* Mo2SSe2Te (space group P3m1), P3m1 order with 31% unlike pairs: r2SCAN+D3(BJ) V/N 20.9 Å³ per atom
* InTe (space group I4/mcm): PBE (remark: without LO-TO splitting) highest phonon wavenumber at q = 0 (without LO–TO splitting) 176 1/cm
* La3ReO8 (space group Cmcm): PBEsol lattice parameter along the a axis 8.627 Å, b lattice parameter 12.33 Å, unit cell dimension c 6.208 Å, crystal density 7.351 g/cc, mean nearest-neighbour distance 2.076 Å, smallest first-neighbour distance of rhenium 1.840 Å
* VTaCSi (space group R3m), +2.4% biaxial strain in the (0001) plane: PBE calculated energy gap 0.00 eV
* Pd2Ni5 (space group C2/m), spins ferromagnetic: AM05 heat of formation 0.05 eV atom⁻¹
* beta-quartz SiO2: r2SCAN heat of formation -3.01 eV atom⁻¹; vs experiment: SiO2 (phase not stated): formation enthalpy -909 kJ/mol, or -3.14 eV/atom (from combustion enthalpy of the element)
* MoMn2Si (space group Fm-3m): LDA (remark: without LO-TO splitting) highest phonon wavenumber at q = 0 (without LO–TO splitting) 348 1/cm
* TlCuZrN2 (space group P-4m2), on the lattice of TlCuTiN2: HSE06 calculated E_g (direct) 0.637 eV
* PbFe2TiO6 (space group R3), on the lattice of BaFe2TiO6: PBE+U calculated energy gap 1.59 eV
* ottemannite Sn2S3 (space group Pnma): rev-vdW-DF2 direction-averaged hole mass m_h (harmonic mean) 0.719 m_e
* Cu2CdHfO4 (space group I4mm): r2SCAN V/N 12.3 Å³ per atom
* Mn (space group Fmmm): PBE V/N 11.2 Å³ per atom; vs experiment: Mn (I-43m): volume 12.20 Å³/atom (diffraction)
* CdMnCl4, 2D slab, +2% uniaxial strain in its plane, at right angles to a shortest lattice vector, other dimensions held: PBEsol mean nearest-neighbour distance 2.546 Å, vertical distance between the top and bottom atoms 2.803 Å, smallest first-neighbour distance of cadmium 2.608 Å, distance from Cd to its farthest first-shell neighbor 2.652 Å
* Ta2W2MoN5 (space group C2), at 4 GPa: PET-OMat-S (machine-learned potential) V/N 10.5 Å³ per atom
* AlPt2 (space group I4/mmm): PBE density of states N(E) averaged over approximately E_F ± 0.2 eV 0.383 states/eV per atom
* Nb3CN2 (space group Pmmm): PBEsol (remark: doubtful: it includes the strain energy of another functional's geometry) total-energy difference E − E(ordered Pmmn) 2.668 meV/atom
* wurtzite ZnO (space group P63mc), at 5 GPa: PBE (remark: doubtful) ⟨ε_∞⟩ 5.294; vs experiment: ZnO (2H, P63mc) at ambient pressure: electronic permittivity 3.72
* Ba2NiVO6 (space group Fm-3m): r2SCAN total magnetic moment per atom 0.10 μB/atom
* 4H-SrMnO3 (space group P63/mmc): SevenNet-0 (machine-learned potential) (remark: not the ground state) V/N 12.3 Å³ per atom; vs experiment: volume 11.64 Å³/atom (diffraction)
* Mn3Sn (space group P63/mmc), -0.8% biaxial strain in the (0001) plane: PBEsol lattice parameter along the a axis 5.323 Å, unit cell dimension c 4.268 Å, crystal density 8.993 g/cc, mean nearest-neighbour distance 2.483 Å, smallest first-neighbour distance of tin 2.665 Å, distance from Sn to its farthest first-shell neighbor 2.712 Å
* NbMoN2 (space group P63/mmc): r2SCAN V/N 10.5 Å³ per atom
* Mg2SnGeN4 (space group Pc), +2% biaxial strain in the (001) plane, other dimensions held: PBEsol direction-averaged hole mass m_h (harmonic mean) 0.469 m_e, energy difference ΔE with respect to the unstrained lattice 9.637 meV/atom, mean in-plane stress σ_∥ (positive = tensile) 5.993 GPa
* fcc Ca (space group Fm-3m): RPBE C44 19.10 GPa, Poisson's ratio (Voigt–Reuss–Hill average) 0.331, polycrystalline P-wave velocity 4.734 km s⁻¹, transverse acoustic velocity v_T in polycrystalline form 2.381 km s⁻¹, Θ_D (elastic) 228.0 K; vs experiment: C44 14 GPa (single crystal), Poisson's ratio 0.31 (fcc, polycrystal, derived from measured elastic moduli), longitudinal speed of sound 4.39 km/s, transverse speed of sound 2.49 km/s, Debye temperature 220 K (calorimetric, from specific heat between 1/3 and 2/3 of theta)
* VPtNi (space group Imm2): PBEsol V/N 12.6 Å³ per atom